First-principles data

Formula	Symmetry	Case	Method	Theoretical band gap [eV]	experimental value
Ga2AlN3	P3m1	-	PBE0	4.52	Ga2AlN3 (alloy, P63mc): band gap 4.09 eV (film, photoluminescence peak)
NbCo3	Fm-3m, no. 225	on the lattice of NbCu3	SCAN	0.00	-
Si3GeC4	Amm2	at 12 GPa	HSE	2.81	-
full-Heusler TiFe2Ge	-	-	HSE	1.78	-
VWFe4	F-43m, no. 216	-	PBEsol+DMFT	0.00	-
Sn7S2Se2Te3	R-3m	-2.4% biaxial strain in the (0001) plane	r²SCAN	0.00	-
SO3	P-421c	at 3 GPa	r2SCAN+D3(BJ)	6.31	-
AuSbSn	R-3m, no. 166	on the lattice of CuSbSn	r²SCAN	0.00	-
LaNi4Sb2	R-3m, no. 166	-	r²SCAN	0.00	-
In2Al5P6As	R3m	-	HSE	1.97	-
strontium molybdenum trioxide (SrMoO3)	Imma, no. 74	+0.8% biaxial strain in the (001) plane	HSE03	0.00	-
LaNiO2	P4/mmm, no. 123	+0.8% uniaxial strain along [001]	HSE	0.00	-